First-principles data

compound  symmetry  system  lab value  method  remark  result
BiPdTe  P213  -  -  r²SCAN+rVV10  -  incompressibility 85 GPa
Sn₂Cd₂SbP₃  C2  -  -  DFT-HSE06  -  formation enthalpy -0.1 eV per atom
InPd₆Nb (112) surface  P4/mmm  slab: large  -  BEEF-vdW, on RPBE's structures  -  adsorption energy ΔE_O calculated with the BEEF-vdW functional -1.23 eV
Sr₂SiTe₂Se₂  P2₁/m  -  -  DFT-r2SCAN  -  volume 31 Å3/atom
NbSnS₂  P6₃/mmc  -  volume 20.78 Å³/atom (diffraction)  DFT-r2SCAN  -  volume 21 Å3/atom
CoCrP (210) surface  Pnma  -  -  DFT-r2SCAN  -  γ_surf 1.7 J m⁻²
UBi₆O₁₂  R3̄  -  -  DFT-HSE06  -  minimum direct CB1–CB2 splitting near the CBM (HSE06, up to 5 eV) 0.18 eV
1T-ZrTe₂  P3̄m1  -  -  r²SCAN+rVV10  -  magnetization M 0.0 Bohr magnetons per atom
Sn₂Sr₄Se₉  Pbam  -  -  r²SCAN+rVV10  -  calculated electronic band gap 1.1 eV
Pd₄NdAs₂  P4₂/mnm  -  -  DFT-r2SCAN  -  incompressibility 141 GPa
PdSe (210) surface  P4₂/m  -  -  RPBE  -  adsorption energy of atomic carbon at the GGA-RPBE level 3.455 eV
BiLa₃O₇ (011) surface  Cmcm  -  -  DFT-r2SCAN  -  semilocal EA 4.06 eV; semilocal ionization energy 5.89 eV
Zn7Mo6O24  P-1  -  -  r²SCAN+U  -  magnetization M 0.0 Bohr magnetons per atom
InAsTe3  P21/c  -  -  DFT-HSE06  -  calculated electronic band gap 0.7 eV
Ti4Cd2N  Fd-3m  (211) surface  -  DFT-r2SCAN  -  γ_surf 1.3 J m⁻²
Th₅C₄F  I4/m  non-spin-polarized  -  DFT-r2SCAN  -  volume 19 Å3/atom
Mg24Zn7NiTe32  R3m  -  -  r²SCAN+rVV10  the magnetic order is undecided  largest local moment 1.41 μ_B; saturation magnetic polarisation J_s 0.01 T; magnetic energy difference ΔE = E_other − E_FM (lowest-energy other order) 0.0 meV per magnetic atom
Ta₂La₂BaN₆  I4/mmm  -  -  DFT-r2SCAN  -  incompressibility 135 GPa
Zn2SiO4-III  Pnma  -  -  the study of doping limits (r²SCAN, against HSE06's band edges)  -  n-type doping limit below the conduction band minimum -0.52 eV; p-type pinning level E_pin − E_VBM 1.55 eV
Al₈NiHf₂  P4/mmm  -  -  r²SCAN, from the Fermi surface  -  ⟨ħω_p⟩ 4.68 eV
Ti₂Ge₃  Cmce  -  -  DFT-r2SCAN  -  shear modulus 60 GPa; Young's modulus E 153 GPa
half-Heusler BiPdDy  -  -  -  DFT-r2SCAN  -  density ρ 10.71 g/cm³; decomposition energy (negative if stable) -150 meV per atom
Cu24P8OSe16S15  P1  -  -  r²SCANh  -  calculated electronic band gap 1.6 eV
Rh₄FeSi₂  R3̄m  -  -  DFT-r2SCAN  -  volume 14 Å3/atom
KSbTeO₆  P3̄1c  neutral V_O, under oxygen-rich conditions  -  DFT-HSE06  -  E_f 2.8 eV
NbHfN₂ (110) surface  P4/mmm  -  -  DFT-r2SCAN  -  γ_surf 1.4 J m⁻²
Sn₅Te₇  C2/m  -  -  DFT-PBEsol  -  magnetization M 0.0 Bohr magnetons per atom
PbSe₃  P2₁/m  -  -  r²SCAN+rVV10  -  magnetization M 0.0 Bohr magnetons per atom
NaY(SO4)2  I-4  -  -  DFT-r2SCAN  -  magnetization M 0.0 Bohr magnetons per atom
Zn₄CdSe₄S  Imm2  -  -  the study of doping limits (r²SCAN, against HSE06's band edges)  -  n-type doping limit below the conduction band minimum -0.26 eV; p-type pinning level E_pin − E_VBM -0.32 eV
Bi₂Cs₂O₅  Imma  -  -  DFT-r2SCAN  with most of the surface rearranged  Wulff-averaged surface energy 0.29 J m⁻²; dominant facet family's share of the equilibrium crystal shape (ECS) area 32 %; equilibrium morphology flatness 1.18
BeZnTe₂  I4̄2d  -  -  r²SCAN+rVV10  -  volume 25 Å3/atom